Simulation summary

Crystal  Symmetry  Case  Method  Remark  Highest zone-center phonon frequency [cm⁻¹]  experimental value
orthorhombic silicon diselenide  -  +3% biaxial strain in the (100) plane  r²SCAN+D3(BJ)  without LO-TO splitting  497  unstrained SiSe2 (bulk chain structure of edge-sharing tetrahedra, Ibam): highest zone-centre phonon = 515 cm⁻¹ (Raman)
MgPdZn2  Fm-3m  -  PET-OMat-S (machine-learned potential)  without LO-TO splitting  256  -
ordered Mg2Sn0.5Ge0.5  P4/mmm  -  GGA-PBE  without LO-TO splitting  314  -
HgZn2Se3  Immm  -  MACE-MPA-0 (machine-learned potential)  without LO-TO splitting  159  -
L10 TiGa  -  +1.6% biaxial strain in the (001) plane  GGA-PBEsol  without LO-TO splitting  268  -
SrPtSb  P-6m2  +1.5% biaxial strain in the (0001) plane, other dimensions held  PET-OMat-S (machine-learned potential)  without LO-TO splitting  158  -
rock-salt lead selenide  Fm-3m  +2% biaxial strain in the (001) plane  revTPSS  without LO-TO splitting  61  unstrained PbSe (Fm-3m): zone-centre TO phonon = 44 cm⁻¹ (300 K)
magnesium titanate  P4mm  -  GGA-PBEsol  without LO-TO splitting  809  MgTiO3 (R-3): highest zone-centre phonon = 714 cm⁻¹ (powder, 293 K, Raman spectroscopy)
wurtzite gallium antimonide  -  -  PET-MAD-S 1.6 (machine-learned potential)  without LO-TO splitting  222  GaSb (zinc blende, F-43m): highest zone-centre phonon = 225.6 cm⁻¹ (Raman scattering)
hexagonal close-packed sodium  -  -  PET-OMAD-S (machine-learned potential)  without LO-TO splitting  135  -
alpha-magnesium chloride  -  at 1 GPa  MACE-MPA-0+D3(BJ) (machine-learned potential)  without LO-TO splitting  330  -
In2AlN3  P-3m1  -  GGA-PBE  without LO-TO splitting  585  -
wurtzite zinc selenide  P63mc  +1.5% biaxial strain in the (0001) plane  GGA-PBEsol  without LO-TO splitting  212  unstrained ZnSe (zinc blende, F-43m): highest zone-centre phonon = 205 cm⁻¹ (powder, 300 K, Raman scattering)
LiScS2  P3m1  on the lattice of LiAlS2  GGA-PBEsol  without LO-TO splitting  479  -
ordered InSe0.5S0.5  P-6m2  -  SevenNet-l3i5+D3(BJ) (machine-learned potential)  without LO-TO splitting  274  -
hafnium diselenide  -  two-dimensional structure, +2.4% uniaxial strain in its plane, at right angles to a shortest lattice vector  GGA-PBEsol  without LO-TO splitting  222  -